ordered InP<sub>0.2</sub>As<sub>0.8</sub> (space group #119) was studied in DFT (LDA), where its shear modulus (VRH average) equals 28.92 GPa, its E<sub>VRH</sub> equals 75.01 GPa, its stiffness matrix element C11 equals 106.3 GPa, its stiffness matrix element C12 equals 29.54 GPa, its stiffness matrix element C13 equals 48.86 GPa and its stiffness matrix element C33 equals 86.28 GPa.
beryllium sulfide (space group #136) was studied in DFT (LDA), where its stiffness matrix element C33 equals 204.7 GPa, its stiffness matrix element C44 equals 56.54 GPa, its polycrystalline Poisson's ratio ν (Hill average) equals 0.289, its longitudinal wave velocity of the polycrystalline aggregate equals 8.123 km/s, its polycrystalline shear wave velocity equals 4.426 km/s and its Debye temperature (elastic) equals 603.8 K.
ordered Sc<sub>0.5</sub>Al<sub>0.5</sub>N (space group #166) (10 GPa) was studied in GAM (remark: without LO-TO splitting), where its highest Γ-point phonon frequency equals 683 cm^-1.
BaPdSnSi2 (space group I4mm) was studied in mBEEF, where its E<sub>f</sub> equals -0.5 eV per atom.
Within DFT-r2SCAN, MgZn<sub>2</sub>O<sub>3</sub> (space group #119) (5 GPa) is found to have a volumetric change of -3.212 %.
Rb<sub>2</sub>SnCl<sub>2</sub>I<sub>4</sub> (space group #12) was studied in DD-r²SCANH, where its theoretical direct band gap equals 2.618 eV.
Ba<sub>3</sub>GaO<sub>5</sub> (space group #140) was studied in AM05, where its DOS near E<sub>F</sub> (about ±0.4 eV) equals 1.028 states/eV per atom.
rock-salt aluminum nitride ((110) biaxial strain, ε = -2%) was studied in DFT-HSE06, where its theoretical direct band gap equals 7.620 eV. In the lab, AlN (F-43m) shows a smallest direct gap of 5.93 eV (film, spectroscopic ellipsometry).
Within PET-MAD-S 1.6 (machine-learned potential), ordered Sr<sub>0.5</sub>Ca<sub>1.5</sub>Cu (space group #99) is found to have a bulk modulus of 27 GPa.
Ba2La2O2Se2S (space group C2/m) was studied in r²SCAN+D3(BJ)-ATM (remark: doubtful: it includes the strain energy of another functional's geometry), where its energy relative to the composition-weighted average of Ba<sub>2</sub>La<sub>2</sub>O<sub>2</sub>S<sub>3</sub> and Ba<sub>2</sub>La<sub>2</sub>O<sub>2</sub>Se<sub>3</sub> in their C2/m forms equals -15.59 meV per atom.
ordered Mo<sub>0.5</sub>W<sub>0.5</sub>O<sub>3</sub> (space group #85) was studied in DFT-PBEsol (remark: without LO-TO splitting), where its highest Γ-point phonon frequency equals 1034 cm^-1.
AgAlTe2 (space group Pmn21) (-1.6% biaxial strain in the (100) plane) was studied in DFT-PBEsol, where its DOS near E<sub>F</sub> (about ±0.2 eV) equals 0.043 states/eV per atom, its energy relative to the unstrained structure equals 3.282 meV per atom and its ⟨σ<sub>∥</sub>⟩ (tension positive) equals -1.062 GPa.
Within EAM (force field), ZrTiPd (space group #129) (remark: doubtful: it relaxed to a cell whose proportions differ from the given one's by over 8%) is found to have a softest optical mode frequency at q = 0 (negative if unstable) of 87.73 cm^-1.
Within DFT (LDA), Na<sub>2</sub>YSbTe<sub>4</sub> (space group #10) is found to have a cell volume per atom of 30 Å^3/atom.
Within DFT-PBEsol, Pb<sub>4</sub>Cd<sub>2</sub>S<sub>3</sub>Se<sub>3</sub> (space group #12) (uniaxially strained by +2.25% along [010]) is found to have a softest optical mode frequency at q = 0 (negative if unstable) of -28.55 cm^-1.
Within BEEF-vdW, TaRhPtZn (space group #119) (remark: without LO-TO splitting) is found to have a highest Γ-point phonon frequency of 192 cm^-1.